{"compound": "TaW3Mo4", "space_group": "Pmmm, no. 47", "system": "-0.75% (100) biaxial strain", "method": "r2SCAN", "density of states within about 0.2 eV of the Fermi level [states/eV per atom]": 0.477, "mean in-plane stress, positive in tension [GPa]": -4.475}
{"compound": "FeAl (iron monoaluminide)", "space_group": "Imma, no. 74", "method": "MS-PBEl", "remark": "doubtful: it relaxed to a cell whose proportions differ from the given one's by over 8%", "density of states within about 0.2 eV of the Fermi level [states/eV per atom]": 0.541, "mean Fermi velocity [10⁵ m/s]": 4.031, "spin polarisation near the Fermi level [%]": -28.35, "largest spin moment on one atom [μB]": 2.092, "lab value": "FeAl (Pm-3m): ordered moment = 0 μB (for Fe)"}
{"compound": "Hf2Mn", "space_group": "I4/mmm, no. 139", "method": "PBEsol", "density of states within about 0.2 eV of the Fermi level [states/eV per atom]": 1.428, "mean Fermi velocity [10⁵ m/s]": 2.461, "shear modulus (Hill average) [GPa]": 32.35, "Young's modulus (Hill average) [GPa]": 89.95, "elastic constant C11 [GPa]": 257.1, "elastic constant C12 [GPa]": 76.50}
{"compound": "CuO", "space_group": "P42/mmc", "method": "rSCAN", "density of states within about 0.2 eV of the Fermi level [states/eV per atom]": 0.550, "mean Fermi velocity [10⁵ m/s]": 2.980}
{"compound": "TaMnIr2", "space_group": "I-4m2, no. 119", "method": "PBEsol", "remark": "not the ground state", "density of states within about 0.2 eV of the Fermi level [states/eV per atom]": 0.823, "mean Fermi velocity [10⁵ m/s]": 2.974, "spin polarisation near the Fermi level [%]": 2.11, "shear modulus (Hill average) [GPa]": 130.9, "Young's modulus (Hill average) [GPa]": 338.1, "elastic constant C11 [GPa]": 420.3}
{"compound": "MgHf2Zr", "space_group": "P4mm, no. 99", "method": "LAK", "density of states within about 0.2 eV of the Fermi level [states/eV per atom]": 0.965, "mean Fermi velocity [10⁵ m/s]": 2.641}
{"compound": "YZr2N3", "space_group": "P-3m1", "method": "vdW-DF-cx+U+SOC", "density of states within about 0.2 eV of the Fermi level [states/eV per atom]": 0.266}
{"compound": "Cu5SbTe2", "space_group": "I4/mmm, no. 139", "system": "using the Ni5SbTe2 cell parameters", "method": "SOGGA", "density of states within about 0.2 eV of the Fermi level [states/eV per atom]": 0.335}
{"compound": "SrPt2Hg3", "space_group": "P6/mmm", "system": "+3.38% shear strain between [0001] and [11-20]", "method": "BLYP", "density of states within about 0.2 eV of the Fermi level [states/eV per atom]": 0.411, "energy relative to the unstrained cell [meV/atom]": 1.651, "shear stress [GPa]": 0.597}
{"compound": "Nb3Mo3SnGe", "space_group": "R3", "method": "LDA+SOC", "density of states within about 0.2 eV of the Fermi level [states/eV per atom]": 0.413}
{"compound": "ScTiFe4", "space_group": "F-43m", "method": "PBEsol", "remark": "doubtful", "density of states within about 0.2 eV of the Fermi level [states/eV per atom]": 0.895, "spin polarisation near the Fermi level [%]": 12.30, "shear modulus (Hill average) [GPa]": 78.55, "Young's modulus (Hill average) [GPa]": 202.5, "elastic constant C11 [GPa]": 239.7, "elastic constant C12 [GPa]": 119.8}
{"compound": "Ca2Ni3Au", "space_group": "R-3m, no. 166", "method": "HSE06", "density of states within about 0.2 eV of the Fermi level [states/eV per atom]": 0.514, "shear modulus (Hill average) [GPa]": 40.38, "Young's modulus (Hill average) [GPa]": 105.8, "elastic constant C11 [GPa]": 148.8, "elastic constant C12 [GPa]": 58.86, "elastic constant C13 [GPa]": 66.79}